Calculated properties

Measurements on Cu2O (Pn-3m) find a volume of 12.97 Å³/atom (diffraction). DFT-PBEsol gives cuprite Cu2O a volume of 12.6 Å³ per atom. DFT-r2SCAN predicts that monoclinic Pb2GeSiO8 (C2/m) (remark: doubtful) has a volume of 11.2 Å³ per atom.